Computed values

formula  space group  case  theory  remark  total magnetic moment per atom [μB per atom]  experiment
trigonal CoAs2O6(11-20) slab  #162  d_slab = 9.6 Å  LDA+U  not the ground state  0.33  -
orthorhombic FeCo3Pd3(010) slab  #44  d_slab = 3.5 Å  r2SCAN meta-GGA  -  1.51  -
1T-CrTe2  P-3m1  -  DFT (PBEsol)  -  0.81  saturation moment per atom = 0.7 μB (magnetisation)
tetragonal NiBi2O6(001) slab  #136  d_slab = 9.8 Å  r2SCAN meta-GGA  -  0.00  -
tetragonal K2CuO2(110) slab  #139  d_slab = 10.9 Å  r2SCAN meta-GGA  -  0.20  -
orthorhombic NiSeO3  #62  -  r2SCAN meta-GGA  not the ground state  0.40  -
Hf4VS8Se2  Cm  sheet, 1 layer  r2SCAN+D3(BJ)  -  0.07  -
tetragonal SmB2C2  #127  -  HISS  -  1.12  -
triclinic Fe9Al8In4  #1  -  DFT (PBEsol)  -  0.75  -
cubic TiMnRhCo  #216  -  r2SCAN meta-GGA  -  1.24  -
orthorhombic NpPt(010) slab  #63  d_slab = 20.6 Å  rMS-RPBEl  -  1.99  -
hexagonal Ta2VFe3(10-10) slab  #194  d_slab = 4.2 Å  PBEsol+SOC  doubtful  0.80  -
MnAsSe2S2  P-1  -  mBEEF  -  0.39  -
monoclinic Gd2Bi2S3O3  #8  -  r2SCAN meta-GGA  -  1.40  -
trigonal LiAgMn2TiSe6  #149  -  WC  -  0.71  -
orthorhombic TiVO4  #19  -  optB88-vdW  -  0.17  -